Computed values

When Al6PAs2Sb3 (P3m1) (+0.75% biaxial strain in the (0001) plane) is calculated with DFT-PBEsol (remark: without LO-TO splitting), the highest-frequency Γ mode without LO–TO splitting is 418 cm^-1.
We ran MACE-MPA-0 (machine-learned potential) on SnGeTe2 (R-3m) ((0001) biaxial strain, ε = +2.4%) (remark: without LO-TO splitting) and found that its highest-frequency Γ mode without LO–TO splitting is 134 cm^-1.
We ran DFT (r2SCAN) on NiAs-type BiNi (remark: without LO-TO splitting) and found that its highest-frequency Γ mode without LO–TO splitting is 209 cm^-1.
We ran DFT-PBE on zincblende GeC (uniaxial strain ε = +2.4% along [111]) (remark: without LO-TO splitting) and found that its highest-frequency Γ mode without LO–TO splitting is 642 cm^-1.
We ran SevenNet-l3i5 (machine-learned potential) on AlFeLa2O6 (P4/mmm) (remark: without LO-TO splitting) and found that its highest-frequency Γ mode without LO–TO splitting is 635 cm^-1.
We ran DFT-PBEsol on MoAg (Cmmm) (remark: without LO-TO splitting) and found that its highest-frequency Γ mode without LO–TO splitting is 211 cm^-1.
When Hg4SeTe3 (R3m) is calculated with PET-MAD-S 1.6+D3(BJ) (machine-learned potential) (remark: without LO-TO splitting), the highest-frequency Γ mode without LO–TO splitting is 164 cm^-1.
We ran DFT (LDA) on Ba2ZrTiO6 (P4mm) (+2% uniaxial strain along [100], other dimensions held) (remark: without LO-TO splitting) and found that its highest-frequency Γ mode without LO–TO splitting is 743 cm^-1.
We ran SevenNet-l3i5 (machine-learned potential) on fluorite-type CoSi2 (remark: without LO-TO splitting) and found that its highest-frequency Γ mode without LO–TO splitting is 300 cm^-1.
We ran SevenNet-0 (machine-learned potential) on MoYSi (P4/nmm) (remark: without LO-TO splitting) and found that its highest-frequency Γ mode without LO–TO splitting is 269 cm^-1.
We ran Tersoff (force field) on zincblende SiGe (under biaxial strain of +1% in the (001) plane, other dimensions fixed) (remark: without LO-TO splitting) and found that its highest-frequency Γ mode without LO–TO splitting is 438 cm^-1. Measurements on Si0.5Ge0.5 (diamond-type random alloy, Fd-3m) find a highest zone-centre phonon of 490 cm⁻¹ (film, 300 K, Raman scattering).
When LiPtSc2 (Fm-3m) is calculated with PET-OMAD-S (machine-learned potential) (remark: without LO-TO splitting), the highest-frequency Γ mode without LO–TO splitting is 392 cm^-1.
We ran SevenNet-0 (machine-learned potential) on Zn4MgS5 (R3m) (remark: without LO-TO splitting) and found that its highest-frequency Γ mode without LO–TO splitting is 339 cm^-1.
We ran PET-OMat-S (machine-learned potential) on Ga2Pt4MnRe (R-3m) (remark: without LO-TO splitting) and found that its highest-frequency Γ mode without LO–TO splitting is 247 cm^-1.
When delafossite AlAuO2 (R-3m) is calculated with MACE-MPA-0 (machine-learned potential) (remark: without LO-TO splitting), the highest-frequency Γ mode without LO–TO splitting is 583 cm^-1.
When B1 ZnO is calculated with DFT-PBE (remark: without LO-TO splitting), the highest-frequency Γ mode without LO–TO splitting is 210 cm^-1. As measured, ZnO (P63mc) has a highest zone-centre phonon of 551.7 cm⁻¹ (single crystal, 10 K, inelastic neutron scattering).